Simulation summary

We ran DFT-PBEsol on Cs₂SnGeI₆ [P4/m] (uniaxial [100] strain of -1%) and found that its atomic volume is 42.7 Å³/atom.
When Pd₂SeTe [P6̄m2] ((0001) in-plane biaxial strain of -1%) is calculated with PBE+SOC, the N(E) within ~0.2 eV of EF is 0.546 states/eV per atom.
When CoNi₄Cu₅ [P6̄m2] ((0001) in-plane biaxial strain of -0.75%) is calculated with rev-vdW-DF2 (remark: doubtful), the N(E) within ~0.2 eV of EF is 1.142 states/eV per atom, the strain-induced change in total energy is 1.590 meV/atom and the average in-plane stress (tensile positive) is -3.099 GPa.
We ran DFT-PBEsol on Sc₂YAlO₆ [P6̄m2] and found that its formation energy per atom is -3.28 eV/atom.
When Co₆TiSiGe₅ [P6mm] (15 GPa) is calculated with DFT-PBEsol, the atomic volume is 11.6 Å³/atom.
When Ga₈SnGeO₁₆ [P1̄] ((010) in-plane biaxial strain of -2%) is calculated with SCAN, the me* is 0.28 m0.
We ran DFT-PBE on Ga₂NP [P4̄m2] ([100] axis strained by -3.6%, remaining dimensions unchanged) (remark: without LO-TO splitting) and found that its highest-frequency Γ mode without LO–TO splitting is 504 1/cm.
We ran EAM (force field) on L12 CoNi₃ [Pm3̄m] and found that its atomic volume is 11.0 Å³/atom.
We ran LDA+U on a 2D sheet of MnCl₃ and found that its total magnetic moment per atom is 0.25 μ_B/atom.
When PbTiO₃ [Pm3̄m] (cell parameters taken from PbHfO₃) is calculated with r2SCAN+SOC (remark: doubtful), the me* is 0.83 m0.
We ran PW91 on SrZrTe₃ [P6₃/mmc] (remark: doubtful: it includes the strain energy of another functional's geometry) and found that its formation energy per atom is -1.04 eV/atom.
When a 2D sheet of GeSnS₂Se₂ (uniaxial Δa/a0 = +2.4% at fixed transverse dimensions, with a the shortest lattice vector) is calculated with DFT-PBEsol, the VBM depth below vacuum is 6.10 eV.
We ran DFT-PBE on YScAl₂N₄ [Cmmm] (4 GPa) and found that its lattice parameter a is 6.288 Å, its length of lattice vector b is 8.877 Å, its cell parameter along the c axis is 3.141 Å, its volumetric mass density is 4.619 g/cc, its average nearest-neighbor distance ⟨dNN⟩ is 2.195 Å and its shortest Al–X distance (X in the first shell) is 2.221 Å.
When GaAl₄PAs₄ [R3m] ((0001) in-plane biaxial strain of +1%) is calculated with GFN1-xTB (tight binding), the atomic volume is 22.3 Å³/atom.
We ran hybrid DFT (HSE06) on Te₂Ta₂O₉ [Fdd2] (cell parameters taken from Te₂V₂O₉) and found that its computed VBM–CBM gap is 3.93 eV.
When Sr₃Ni₂O₅ [Immm] ((100) in-plane biaxial strain of +1.2%) is calculated with PET-OMat-S (machine-learned potential), the strain-induced change in total energy is 2.807 meV/atom and the average in-plane stress (tensile positive) is 2.561 GPa.
We ran rigid-ion Morse (force field) on MgAl₂O₄ [Imma] ((010) in-plane biaxial strain of -1.2%) and found that its atomic volume is 9.0 Å³/atom. Experiment gives unstrained MgAl2O4 (Fd-3m) a volume of 9.42 Å³/atom (diffraction).
When ZrTi₃Si₄ [Cc] ((001) in-plane biaxial strain of +0.75%) is calculated with DFT-PBE, the longest Ti bond length in the first coordination shell is 2.874 Å and the perpendicular strain ε⊥ along the (001) normal is -0.385 %.
We ran WC on SnMoTe₄ [P2/m] (remark: doubtful: it includes the strain energy of another functional's geometry) and found that its formation energy per atom is -0.06 eV/atom.
When Ru₇B₃ [P6₃mc] (+2% (101̄0) biaxial strain, out-of-plane dimension fixed) is calculated with DFT-PBEsol, the N(E) within ~0.4 eV of EF is 0.912 states/eV per atom, the strain-induced change in total energy is 18.93 meV/atom and the average in-plane stress (tensile positive) is 13.09 GPa.
When MnCo₇ [Pmm2] is calculated with DFT-PBE (remark: doubtful), the N(E) within ~0.2 eV of EF is 1.104 states/eV per atom, the near-EF spin polarization is -27.55 % and the largest on-site spin moment is 1.908 Bohr magnetons.
We ran DFT-PBE on PtCd₂ [Fm3̄m] and found that its bulk modulus B is 82 GPa.
When HfZrNbN₃ [I4mm] is calculated with SevenNet-l3i5 (machine-learned potential), the atomic volume is 11.7 Å³/atom.
We ran PET-MAD-S 1.6+D3(BJ) (machine-learned potential) on Cu2Al2S3Se [C2] and found that its formation energy per atom is -0.95 eV/atom.
When Au₅HCl₄ [I4/mmm] (1.5 GPa) is calculated with r2SCAN+D3(BJ), the computed direct gap Eg,dir is 0.247 eV.
We ran DFT-PBEsol on Zr₂GeSiO₈ [C2] and found that its atomic volume is 24.3 Å³/atom.
When GaN [P63/mmc] is calculated with PBE0@PBE, the computed direct gap Eg,dir is 3.557 eV. In the lab, GaN (wurtzite, P63mc) shows a band gap of 3.39 eV (298 K).
We ran PBE+D3(BJ) on WMoSe₃Te [P3m1] (-3.6% (0001) biaxial strain, out-of-plane dimension fixed) and found that its harmonic mean of the directional hole effective masses is 2.047 m0, its strain-induced change in total energy is 40.05 meV/atom and its average in-plane stress (tensile positive) is -9.150 GPa.
When Ge₂Si [I4/mmm] is calculated with optB88-vdW, the Fermi-surface average of vF is 10.07 10⁵ m/s.
We ran DFT-PBEsol on LaLuO₃ [P3m1] ([112̄0] axis strained by +1.5%, remaining dimensions unchanged) (remark: doubtful) and found that its strain-induced change in total energy is 1.957 meV/atom.
We ran HSE06@PBE on WMoTe₄ [P6̄m2] (-2.4% (0001) biaxial strain, out-of-plane dimension fixed) and found that its computed direct gap Eg,dir is 1.541 eV.
When Ge₅S₈Se₂ [P3̄m1] is calculated with PBE+D3(BJ), the atomic volume is 19.9 Å³/atom.